formula, symmetry, case, experiment, method, remark, result
c-ZrO2, -, -, "band gap 5.8 eV (cubic fluorite, indirect)", DFT (PBE), -, computed band-gap energy 3.4 eV
cotunnite-type BaH2, -, +1.2% uniaxial deformation along [100], -, DFT (PBEsol), -, maximum first-shell Ba–neighbour separation r_max 2.935 Å; mean lateral strain ε_lat -0.261 %
Al3PN2, Cmc21, -, -, DFT (PBEsol), -, computed band-gap energy 2.4 eV
monoclinic Li2MnV3O10, Pm, -, -, DFT (r2SCAN), -, net spin moment 0.2 μB/atom
2H-SnS2, -, P = 4.5 GPa, "SnS2 (hP3, P-3m1) at ambient pressure: a = 3.64 Å; SnS2 (hexagonal, P-3m1) at ambient pressure: density 4.5 g/cm³", PBE+D3(BJ), -, cell length a 3.616 Å; length of lattice vector c 5.386 Å; density ρ 4.977 g/cm3; mean NN distance 2.556 Å; minimum first-shell distance around Sn 2.556 Å; maximum first-shell Sn–neighbour separation r_max 2.556 Å
GeSiO4, Cmmm, -, -, GLLB-SC, -, computed lowest direct bandgap 5.372 eV
rhombohedral MnCl2, R-3m, constrained to the CoCl2 lattice, -, DFT-LDA, -, C44 16.12 GPa; maximum spin magnetic moment on a single atom 4.466 Bohr magnetons; Poisson's ratio from the Hill-averaged bulk and shear moduli 0.336
HfTiSiGe, Pm, -2% biaxial strain in the (001) plane, -, DFT (r2SCAN), -, volume per atom 16 Å3/atom
LaRu2Cd2B, P4/mmm, +3% biaxial strain in the (001) plane, -, PET-MAD-S 1.6 (machine-learned potential), -, total energy per atom referenced to zero strain 21.20 meV atom⁻¹; mean in-plane stress (negative in compression) 5.957 GPa
rhombohedral ZrSn3S8, R-3m, -, -, AM05, -, directional harmonic mean hole mass ⟨1/mh*⟩⁻¹ 0.925 m0
double perovskite Cs2CuBiCl6, Fm-3m, -, -, GLLB-SC, -, computed band-gap energy 2.4 eV
YNbCoZn, Amm2, -, -, DFT (PBE), -, density ρ 6.972 g/cm3; mean NN distance 2.615 Å; cell length a 3.929 Å; unit-cell edge length b 3.390 Å; length of lattice vector c 10.95 Å; average of the 5 shortest interatomic distances from the Co site 2.602 Å
tetragonal Pb2HfRuO6, P4mm, -, -, DFT (PBE), -, density ρ 9.624 g/cm3; mean NN distance 2.134 Å; cell length a 5.776 Å; length of lattice vector c 4.085 Å; mean first-shell distance at the Ru site 2.002 Å
PbGe5, C2/m, -, -, DFT (PBE), -, volume per atom 27 Å3/atom
trigonal Co2ZrSi6, P-3m1, -, -, PET-OMat-S (machine-learned potential), -, min. optical phonon freq. at Γ (imag. as negative) 112.9 cm^-1
Föppl-structure LiO, -, +1.5% (0001) biaxial strain, unstrained LiO (P63/mmc): volume 8.47 Å³/atom (diffraction), PET-OMat-S (machine-learned potential), -, volume per atom 8 Å3/atom
SnOS, P213, +1% uniaxial strain along [110], -, DFT (r2SCAN), doubtful: it includes the strain energy of another functional's geometry, total energy per atom referenced to zero strain 0.833 meV atom⁻¹
GaS, -, "sheet, +3.6% biaxial strain in its plane", -, PBE0, -, computed band-gap energy 3.0 eV
tetragonal Bi2MnAlO6, I4/m, -, -, DFT-LDA, -, volume per atom 11 Å3/atom
CdHgZn2S4, Cm, -3% biaxial strain in the (100) plane, -, DFT (PBE), -, me* 0.12 m0
hexagonal CrAs, P6_3/mmc, -, CrAs (Pnma): volume 15.57 Å³/atom (diffraction), DFT (r2SCAN), -, volume per atom 17 Å3/atom
GaSe, -, "sheet, +2% biaxial strain in its plane", -, DFT (PBEsol), -, electron affinity (EA) 4.1 eV
ScGeBiS4, -, sheet, -, DFT-LDA, -, directional harmonic mean hole mass ⟨1/mh*⟩⁻¹ 0.466 m0
rhombohedral LaAgO2, R-3m, -, -, DFT (PBE), -, min. optical phonon freq. at Γ (imag. as negative) 82.69 cm^-1; mean high-frequency relative permittivity 4.724; long-wavelength refractive index n∞ averaged over polarisation directions 2.173; birefringence (ne − no) -0.046